Calculated properties

Task: estimate the DFT-PBEsol result for Al₃AuPt₂Zr₃ [P6̄2m].
Answer: energy of formation -0.90 eV/atom

Task: estimate the PBEsol+DMFT result for a neutral Ga vacancy defect in GaMnCu₂Se₄ [I4̄2m] (32-atom host supercell).
Answer: largest lasting moment of a d shell in the paramagnet 4.354 μB and largest instantaneous moment of a d shell 4.415 μB

Task: estimate the TASK result for cubic ZnO₂.
Answer: calculated widest gap near the Fermi level 3.481 eV and calculated gap between filled and empty levels 3.481 eV
Experiment gives ZnO2 (Pa-3) a band gap of 4.6 eV (nanostructure, optical absorption).

Task: estimate the DFT-HSE06 result for PtPd₂CoSe₆ [R3̄].
Answer: elastic Debye temperature 215.0 K

Task: estimate the r2SCAN+SOC result for a neutral Sr vacancy in BaSrPdAg [F-43m] (32-atom cell).
Answer: density of states within about 0.4 eV of the Fermi level 0.458 states/eV per atom

Task: estimate the DFT-r2SCAN result for a neutral Pd vacancy defect in Bi₄AuPd₂ [R3̄m] (28-atom host supercell).
Answer: density of states within about 0.4 eV of the Fermi level 0.423 states/eV per atom

Task: estimate the DFT-PBEsol result for a neutral Co vacancy defect (5-fold site) in ZnCo₃Y₂Ge₄ [P4̄m2] (30-atom host supercell).
Answer: density of states within about 0.4 eV of the Fermi level 0.684 states/eV per atom, spin polarisation near the Fermi level -12.24 %, net spin moment of the cell 1.783 μB and largest spin moment on one atom 0.593 μB

Task: estimate the DFT-r2SCAN result for a neutral V vacancy in MgVSiO5 [Cc] (32-atom cell) (remark: doubtful).
Answer: largest spin moment on one atom 0.549 μB

Q: What does HISS give for a (100)-oriented SnGeSSe surface [Pmmn] (thickness t = 8.0 Å)?
A: The calculated smallest direct gap is 1.483 eV.

Q: What does DFT (LDA) give for a 2D form of Sb₂S₃ [P2₁/c] (2-layer)?
A: The ionization energy is 5.78 eV.

Task: estimate the DFT-PBEsol result for a (100)-oriented NdSF surface [P4/nmm] (thickness t = 9.7 Å).
Answer: net moment 1.00 μB/atom

Task: estimate the DFT-HSE06 result for a (0001)-oriented slab of Rh (roughly 13 Å in thickness, outermost Rh sites occupied by Ru).
Answer: calculated band gap 0.00 eV

Q: What does DFT-r2SCAN give for Ca-site Hf in Pd₄Ca₂Ge₃Si [C222] (1 out of 6)?
A: The lattice constant a is 5.907 Å, the lattice constant b is 5.974 Å, the lattice constant c is 10.25 Å, the mean distance from the doped site to its 16 nearest neighbours is 3.229 Å and the change in volume per atom is -1.706 %.

Q: What does TASK give for Ge2PN3 [P21]?
A: The mean electron mass is 0.57 m_e.

Task: estimate the DFT-PBEsol result for a neutral Sc vacancy defect (10-fold site) in BiSc₂O [P4/nmm] (32-atom host supercell).
Answer: density of states within about 0.4 eV of the Fermi level 0.420 states/eV per atom

Q: What does DD-RSH-CAM give for LiTaCoAl [F-43m] (remark: doubtful: the cells may be in different spin or electronic states, so their differences needn't come from the stated change)?
A: The calculated widest gap near the Fermi level is 1.006 eV and the calculated gap between filled and empty levels is 1.006 eV.

Q: What does vdW-DF3-opt1 give for a 2D form of SnNaBr₃?
A: The electron affinity is 4.20 eV.

Q: What does DFT-PBEsol give for a (010)-oriented SnRh₅ surface [Cmmm] (thickness t = 17.4 Å)?
A: The work function is 5.04 eV.

Q: What does v2-sregTM give for a (100)-oriented RuCaBN surface [P4/nmm] (thickness t = 7.1 Å)?
A: The density of states within about 0.2 eV of the Fermi level is 0.609 states/eV per atom.

Q: What does PET-OMat-S (machine-learned potential) give for InGa4As5 [Cm]?
A: The bulk modulus is 57 GPa.

Q: What does DFT-PBEsol give for neutral interstitial Cu in GaBAs₂ [Fmm2] (32-atom cell, μ_i = μ_i(pure element))?
A: The defect formation energy is 2.19 eV.

Task: estimate the DFT-PBEsol result for the (11-20) surface of MgSnCoF6 [P312] (10.6 Å film) (remark: doubtful: two programs disagree under PBEsol).
Answer: surface energy 0.38 J/m2

Task: estimate the DFT-HSE06 result for Sr-site La (15-fold site) in Ga₄Ir₂Sr₃ [C2/m] (1 out of 12).
Answer: substitution energy -0.92 eV

Task: estimate the r2SCAN+rVV10 result for In-site Pb in Zr₂MnIn₂S₆ [C2/m] (1 out of 6) (remark: not the ground state; doubtful: it includes the strain energy of another functional's geometry).
Answer: substitution energy 0.37 eV

Task: estimate the optPBE-vdW result for Si substituting for Ga (site 1 of 2) in InGaAs2 [R3] (25% Si).
Answer: calculated gap between filled and empty levels 0.000 eV

Q: What does PBEsol+DMFT give for Al₃Co₂W₃ [P6̄2m]?
A: The calculated band gap is 0.00 eV.

Q: What does PET-OMat-S (machine-learned potential) give for B substituting for S (site 1 of 2) in Sc8P3S4O [R-3m] (1 in 8)?
A: The substitution energy is 2.44 eV.

Q: What does vdW-DF2 give for Sc₄Y [C2/m]?
A: The density of states within about 0.4 eV of the Fermi level is 1.870 states/eV per atom.

Q: What does TASK give for a (112̄0)-oriented BiInTe₂ surface [R3m] (thickness t = 6.6 Å)?
A: The electron affinity is 3.59 eV.

Q: What does DFT-r2SCAN give for a (100)-oriented MoTa₃ surface [Pmma] (thickness t = 4.6 Å)?
A: The surface energy is 2.74 J/m2.

Q: What does MS2 give for Ga-site Zn (site 1 of 2) in Al₃Ga₂P₃Sb₂ [Cm] (1 out of 6) (remark: doubtful: it includes the strain energy of another functional's geometry)?
A: The substitution energy is 0.65 eV.

Q: What does DFT-PBEsol give for Sc-site La in SnTiSc₂N [P4/mmm] (1 out of 12)?
A: The density of states within about 0.4 eV of the Fermi level is 0.813 states/eV per atom.